Computed values

When PbSO4 in I41/amd is calculated with DFT (r2SCAN), the formation energy is -1.53 eV per atom. As measured, PbSO4 (anglesite, Pnma) has a formation enthalpy of -920 kJ/mol (298 K). When NiRhP in Pnma is calculated with DFT (r2SCAN), the formation energy is -0.67 eV per atom. When dithallium tritelluride in I4_1md, #109 is calculated with DFT (r2SCAN), the net magnetic moment is 0.00 μB per atom. We ran r2SCAN+rVV10 with independent particles and HSE06's gap, where absorption reaches 1 per μm on As2O3 in Fdd2 (gap: HSE06, wavelength: 589, thickness: 500) (remark: by direct transitions alone, 0.30 eV above the indirect gap) and found that its photon energy at which absorption reaches 1 per μm is 5.33 eV. When Co5 La2 in R-3m, #166 is calculated with DFT (r2SCAN), the largest atomic moment is 1.86 μB, the magnetisation is 0.17 T, the size of the spin polarisation at Fermi level is 24 % and the lead of parallel spins over the best other order is -33 meV per magnetic atom. We ran DFT (r2SCAN) on orthorhombic zinc germanium dinitride and found that its net magnetic moment is 0.00 μB per atom. We ran hybrid DFT (HSE06) on Ba3 S5 Ti1 in P6_3/mcm, #193 and found that its theoretical band gap is 0.00 eV. When perchlorate of potash in I4_1/a, #88 is calculated with rev-vdW-DF2, the theoretical band gap is 5.42 eV. In experiments on KClO4 (Pnma), the band gap is 6.0 eV (approximate value). We ran r2SCANh on Ca2 O6 Ti1 Zr1 in R3, #146 and found that its net magnetic moment is 0.00 μB per atom. When Ir1 Os1 W1 in Pnma, #62 is calculated with DFT (PBE), the density is 20.99 g/cm³, the cohesive energy is 8.18 eV/atom and the states at Fermi level is 0.59 per eV per atom. We ran DFT (r2SCAN) on Al2 Ca1 Ge2 in P-3m1, #164 and found that its volume is 21.5 Å³ per atom. Experimentally, it has a volume of 21.68 Å³/atom (293 K, diffraction). When Ba1 I4 O12 Pd1 in P1, #1 is calculated with DFT (PBE), the formation energy is -0.67 eV per atom.